Simulation summary

According to PBEsol, NbAlSr2O6 [#123] (+0.75% uniaxial strain along [100]) has a computed electronic band gap of 0.5 eV. According to PBEsol, wurtzite GaN [#186] (-1% biaxial strain in the (0001) plane) (remark: without LO-TO splitting) has a highest Γ-point phonon frequency of 686 1/cm. When unstrained GaN (P63mc) is measured, the highest zone-centre phonon is 692 cm⁻¹ (300 K, inelastic x-ray scattering). According to AM05, a 2D form of CrCoS2Br2 has a density of states N(E) averaged over approximately E_F ± 0.2 eV of 0.252 states/eV per atom, a spin polarisation near the Fermi level of 22.71 % and a largest atomic spin magnetic moment of 2.714 Bohr magnetons. At the PBEsol level, PaYBa2O6 [#225] shows a volume per atom of 17 Å3/atom. According to HSE06@PBE, AlGa2N3 [#156] has a computed electronic band gap of 3.7 eV. As measured, AlGa2N3 (alloy, P63mc) has a band gap of 4.09 eV (film, photoluminescence peak). According to PBEsol, Pd3PbS4 [#47] has a volume per atom of 21 Å3/atom. At the r2SCAN level, Sr2AgO6I [Fm-3m] (on the lattice of Ba2AgO6I) (remark: doubtful: the gap is so narrow that the bands may be crossed or inverted) shows a computed electronic band gap of 0.1 eV. According to PET-OMat-S (machine-learned potential), NbTaAsP [#44] (+6.75% shear strain between [001] and [010]) has a strain energy E_s of 26.42 meV/atom and a τ_shear of 7.440 GPa. At the PBEsol level, AuSbS2 [#160] shows a volume per atom of 24 Å3/atom. According to MACE-MPA-0 (machine-learned potential), VW2Mo3C6 [P3m1] (remark: without LO-TO splitting) has a highest Γ-point phonon frequency of 651 1/cm. At the MACE-MPA-0 (machine-learned potential) level, FeLaO3 [#74] (at 3 GPa) shows an enthalpy difference with respect to the R-3c structure of -2.14 meV/atom. According to PET-OMat-S (machine-learned potential), Nb2Zr3HfN6 [#156] (+0.5% biaxial strain in the (0001) plane) has a volume per atom of 12 Å3/atom.